When a (110) film of K2CuO2 (about 11 Å thick (on the ordered crystal's own axes), with Ni for the outermost Cu) is calculated with DFT (r2SCAN), the ionization potential is 3.98 eV.
When a Cl$_\text{O}$ center in cubic NiUBa$_2$O$_6$ in #225 (1 of 18 replaced) is calculated with DFT (PBEsol), the net spin moment of the cell is 7 μB and the largest spin moment on one atom is 1.470 μB.
When the (100) surface of Pt2ZnGa2 in P4/mbm (13.9 Å film) is calculated with r²SCAN+SOC, the work function is 4.95 eV.
We ran hybrid DFT (HSE06) on a neutral Ru-on-P antisite (6-fold site) in ScRu6P4 in P-6m2 (33-atom cell) and found that its density of states within about 0.4 eV of the Fermi level is 0.309 states/eV per atom.
When monoclinic Ba$_6$S$_5$Te in #12 is calculated with DFT-LDA, the computed widest gap near the Fermi level is 1.748 eV and the computed gap between filled and empty levels is 1.748 eV.
When an orthorhombic CuCaP$_2$(100) slab in #63 (10.2 Å thick film) is calculated with DFT (PBEsol), the work function is 3.89 eV.
When a Mg$_\text{Ca}$ center in double perovskite MoCaSr$_2$O$_6$ (1 of 4 replaced) is calculated with GAM, the computed widest gap near the Fermi level is 2.270 eV and the computed gap between filled and empty levels is 2.270 eV. In experiments on undoped MoCaSr2O6 (P21/c), the optical gap is 2.7 eV (at room temperature, from the onset of optical absorption).
When Cd3HgZn4S8 in Pm is calculated with hybrid DFT (HSE06), the computed widest gap near the Fermi level is 2.051 eV and the computed gap between filled and empty levels is 2.051 eV.
We ran hybrid DFT (HSE06) on orthorhombic Pd$_6$Sc$_3$Lu$_2$Y in #71 and found that its density of states within about 0.4 eV of the Fermi level is 0.501 states/eV per atom.
We ran r²SCAN+rVV10 on a V$_\text{Br}$[0] center (site 4 of 7) in triclinic Bi$_2$CsBr$_7$ in #2 (40 atoms per supercell) and found that its computed widest gap near the Fermi level is 1.368 eV and its computed gap between filled and empty levels is 0.993 eV.
When a monoclinic Sn$_3$InAg(001) slab in #12 (17.4 Å thick film) is calculated with HISS, the computed band gap is 0.00 eV.
When orthorhombic In$_{16}$Au$_2$Ag$_5$Ni in #23 is calculated with DFT (PBEsol), the density of states within about 0.4 eV of the Fermi level is 0.377 states/eV per atom and the energy of mixing from Ag3AuIn8 and Ni3AuIn8 in the Ibam structure is 6.999 meV/atom.
When the (11-20) surface of U2AsN2 in P-3m1 (3.8 Å film) is calculated with DFT-LDA, the magnetic moment is 0.57 μB/atom.
When a tetragonal RhIrTi$_4$(101) slab in #123 (11.6 Å thick film) is calculated with hybrid DFT (HSE06), the work function is 3.33 eV.
We ran hybrid DFT (HSE06) on a (100)-oriented slab of CuPd$_2$Fe (film thickness ca. 8 Å, Miller indices {110} in the underlying tetragonal lattice, Ag substitution at the outermost Cu positions) (remark: doubtful: the cells may be in different spin or electronic states, so their differences needn't come from the stated change) and found that its magnetic moment is 0.99 μB/atom.
We ran hybrid DFT (HSE06) on cubic Ni$_4$PtZr in #216 and found that its bulk modulus is 216 GPa.
When a Se$_\text{Ni}$ center (site 2 of 3) in rhombohedral Ni$_5$Ba$_6$O$_{15}$ in #155 (1 of 5 replaced) is calculated with PBEsol+DMFT, the largest lasting moment of a d shell in the paramagnet is 1.888 μB and the largest instantaneous moment of a d shell is 1.925 μB.
When monoclinic Mg$_4$Hg$_2$SSe$_5$ in #8 is calculated with DFT (r2SCAN), the volume is 26.7 Å³/atom.
When a monoclinic Al$_2$PN(010) slab in #8 (15.6 Å thick film) is calculated with PBEsol+D3 (remark: doubtful: it includes the strain energy of another functional's geometry), the surface energy is 1.38 J/m2.
When an orthorhombic Ni$_7$Pt$_3$(110) slab in #25 (8.4 Å thick film) is calculated with HISS, the computed band gap is 0.00 eV.
When the (010) surface of Ga3Al2P2Sb3 in Cm (6.2 Å film) is calculated with DFT (r2SCAN), the electron affinity is 4.83 eV.
We ran DFT (r2SCAN) on orthorhombic SnCd$_2$K$_2$Rb$_2$Si in #38 and found that its hole mass (harmonic mean over directions) is 0.895 m_e, its shear modulus (Hill average) is 7.82 GPa, its Young's modulus (Hill average) is 20.12 GPa, its energy of mixing from RbKCdSn and RbKCdSi in the Amm2 structure is 0.408 meV/atom, its Poisson's ratio (Hill average) is 0.286 and its longitudinal speed of sound in a polycrystal is 2.755 km/s.
When a monoclinic Ru$_2$Y$_4$Mg$_3$(110) slab in #10 (6.8 Å thick film) is calculated with DFT (r2SCAN), the surface energy is 1.14 J/m2.
We ran SevenNet-0 (machine-learned potential) on an In$_\text{Pd}$[0] center (14-fold site) in rhombohedral SnIn$_2$Pd$_4$Ca in #166 (32-atom simulation cell, with respect to the elemental phases) and found that its formation energy is 1.11 eV.